GeN6Si2Zn3 [#157], Ga at the Si position, 1 in every 6 substituted / PBE+D3(BJ) (remark: doubtful) / net spin magnetic moment per cell: 0.034 μ_B / highest spin moment of any atom: 0.007 μ_B
CGeSi2 [#8] / PBEsol / DOS within ~0.2 eV of EF: 0.142 states/eV per atom
tetragonal tungsten silicide [#139], neutral N at an interstitial site, biaxial ε∥ = -1.2% on (001), 27 atoms/cell / PBEsol / maximum host-atom displacement Δr_max: 0.218 angstrom
CoNiGeSi [Pmn21], (010) surface, 5.3 Å film / PBEsol / workfunction: 4.8 eV
AlAsBSb (11-20) surface [#160], 3.9 Å thin film / LDA / ionisation energy: 5.3 eV
Al2As3Ga2InP2 [#6] / PBEsol / volume: 23 Å³ per atom
PdSn4 [Ccce] / vdW-DF-cx (remark: doubtful: it includes the strain energy of another functional's geometry) / ΔEf: -0.2 eV/atom; vs lab value: formation enthalpy -135 kJ/mol
portlandite CaH2O2, two-dimensional crystal, layer count 2 / PBE+D3(BJ) / conduction band minimum below the vacuum level: 1.1 eV